DFT results

DFT-r2SCAN gives chalcopyrite magnesium silicon arsenide (+1.8% shear strain between [001] and [100]) (remark: without LO-TO splitting) a highest zone-center phonon frequency of 393 cm-1. r2SCAN+D3(BJ) gives MgNaO2Rb in C2/c (+1.5% biaxial strain in the (001) plane) a calculated band gap of 3.44 eV. DFT-HSE06 predicts that CsOsF6 in R-3 has a lattice constant c of 8.267 Å, a density of 4.610 g/cm³ and a mean distance to the nearest neighbour of 2.045 Å. Experiment gives it c = 8.12 Å (powder XRD). DFT-r2SCAN predicts that Ba2BrN2 in C2/c (-2.4% uniaxial strain along [100]) has a lattice constant a of 15.70 Å, a lattice constant b of 4.427 Å, a lattice constant c of 7.273 Å, a density of 5.112 g/cm³, a mean distance to the nearest neighbour of 2.207 Å and a shortest distance from Br to its first shell of neighbours of 3.380 Å. DFT-r2SCAN predicts that CNbZr2 in Cmcm (+3% biaxial strain in the (010) plane, other dimensions held) (remark: without LO-TO splitting) has a highest zone-center phonon frequency of 448 cm-1. LAK predicts that RbAlGeBr6 in P312 (remark: doubtful) has a hole mass (harmonic mean over directions) of 3.812 m_e. DFT-r2SCAN predicts that AuInZr in P63/mmc has a formation energy of -0.50 eV/atom. DD-RSH-CAM gives delafossite silver aluminum oxide in R-3m a calculated band gap of 3.45 eV. Experimentally, it has a band gap of 3.2 eV (3-layer polytype, powder, diffuse reflectance). DFT-HSE06 predicts that N4Sr2TiZr in P4mm has a calculated smallest direct gap of 2.031 eV. DFT-PBEsol gives Ag3In in P-6m2 a volume of 18.1 Å³/atom. In the lab, Ag3In (Pm-3m) shows a volume of 17.79 Å³/atom (diffraction). DFT-HSE06 gives SrMgAg2In2 in P-3m1 (+4.5% shear strain between [1-100] and [0001]) a lowest optical phonon at the zone centre (negative if imaginary) of 45.88 cm⁻¹. DFT-HSE06 gives Al2In3P2Sb3 in R3m (+3% uniaxial strain along [1-100], other dimensions held) an energy relative to the unstrained cell of 7.238 meV/atom and a uniaxial stress, positive in tension of 2.627 GPa. DFT-r2SCAN gives HfZrZnIn in I4/mmm (at 15 GPa) a density of states within about 0.2 eV of the Fermi level of 0.704 states/eV per atom. DFT-PBEsol gives BGa2N2P in Imm2 (+1% uniaxial strain along [001]) an energy relative to the unstrained cell of 0.818 meV/atom and a uniaxial stress, positive in tension of 2.364 GPa. DFT-PBEsol predicts that TaV2Mn in Immm has a volume of 13.4 Å³/atom. DFT-r2SCAN gives BiCl6MgTl in P312 a lowest optical phonon at the zone centre (negative if imaginary) of 26.06 cm⁻¹, a mean electronic relative permittivity of 3.272, a long-wavelength refractive index (mean over directions) of 1.809 and a birefringence (extraordinary less ordinary index) of -0.064. DFT-PBEsol predicts that Al4InP2Sb3 in R3m has a shear modulus (Hill average) of 28.85 GPa, a Young's modulus (Hill average) of 74.28 GPa, an elastic constant C11 of 97.85 GPa, an elastic constant C12 of 38.86 GPa, an elastic constant C13 of 33.24 GPa and an elastic constant C33 of 119.0 GPa. SCAN predicts that monoclinic Ba2BiO6Ta has a calculated smallest direct gap of 2.822 eV. In the lab, Ba2BiO6Ta (R-3) shows a band gap of 3.2 eV (film, 40 nm, optical absorption). PET-OMAD-S (machine-learned potential) predicts that CaInSe2 in P4/mmm has a volume of 25.0 Å³/atom. DFT-r2SCAN gives Zr3Ti6CN2 in C2/m (+2.4% biaxial strain in the (001) plane, other dimensions held) (remark: without LO-TO splitting) a highest zone-center phonon frequency of 622 cm-1. DFT-PBEsol predicts that distrontium cuprate (Sr2CuO3) in Immm (+1% biaxial strain in the (010) plane) has a lowest optical phonon at the zone centre (negative if imaginary) of 116.8 cm⁻¹. DFT-HSE06 gives Zn4SnSiO8 in I-4 a calculated band gap of 3.63 eV. PET-OMat-S (machine-learned potential) gives Bi3Br2ISr6 in C2/m a bulk modulus of 19 GPa. SevenNet-0 (machine-learned potential) predicts that Hg2SnGeSb4 in I-4 has an elastic constant C44 of 9.10 GPa, a Poisson's ratio (Hill average) of 0.408, a longitudinal speed of sound in a polycrystal of 2.668 km/s, a transverse speed of sound in a polycrystal of 1.054 km/s and an elastic Debye temperature of 108.8 K. PET-OMat-S (machine-learned potential) gives aluminium vanadate (AlVO4) in P2/c a lowest optical phonon at the zone centre (negative if imaginary) of 157.8 cm⁻¹. optB88-vdW gives CdPd5 in P4/mmm a volume of 16.0 Å³/atom. DFT (LDA) gives Si7C in P-4m2 (-2.4% biaxial strain in the (110) plane) a volume of 16.4 Å³/atom. MACE-MPA-0+D3(BJ) (machine-learned potential) gives carbon ditelluride (CTe2) in Pa-3 (remark: without LO-TO splitting) a highest zone-center phonon frequency of 930 cm-1. SevenNet-0 (machine-learned potential) gives YbNi4Cd in F-43m (-2% biaxial strain in the (111) plane) a volume of 13.7 Å³/atom. r2SCAN+D3(BJ) predicts that Cs2MgCl4 in I4/mmm has a volume of 30.8 Å³/atom. As measured, Cs2MgCl4 (Pnma) has a volume of 34.72 Å³/atom (diffraction). DFT-PBEsol predicts that rocksalt zinc(II) oxide in Fm-3m has a volume of 9.7 Å³/atom. As measured, ZnO (P63mc) has a volume of 11.90 Å³/atom (293 K, diffraction). HSE12s predicts that Al4CuPtRh2 in C222 has a volume of 13.5 Å³/atom.